Computed values

GeSi3 (P3m1, No. 156), at 2 GPa by SevenNet-l3i5 (machine-learned potential) → mean atomic volume 21 Å³ per atom
Ag2Sc (I4/mmm, No. 139) by WC → mean atomic volume 18 Å³ per atom
TiPtPd2Si4 (Pm), -3% uniaxial strain along [010] by GGA-PBEsol → mean atomic volume 15 Å³ per atom
Eu2Co4Si3Ge (P4mm) by PBE+U → mean atomic volume 16 Å³ per atom
Al3GaIn2N6 (Cm, No. 8), -0.75% biaxial strain in the (001) plane by PET-OMat-S (machine-learned potential) → mean atomic volume 12 Å³ per atom
F14GeSiTl6 (Cmmm, No. 65), at 4.5 GPa by SevenNet-0 (machine-learned potential) → mean atomic volume 16 Å³ per atom
rutile tin dioxide (P42/mnm, No. 136), -1.2% biaxial strain in the (110) plane by SevenNet-l3i5 (machine-learned potential) → mean atomic volume 12 Å³ per atom; vs experimental value: unstrained SnO2 (P42/mnm): volume 11.92 Å³/atom (diffraction)
S2SnTe2W (Imm2, No. 44) by GGA-PBEsol → mean atomic volume 28 Å³ per atom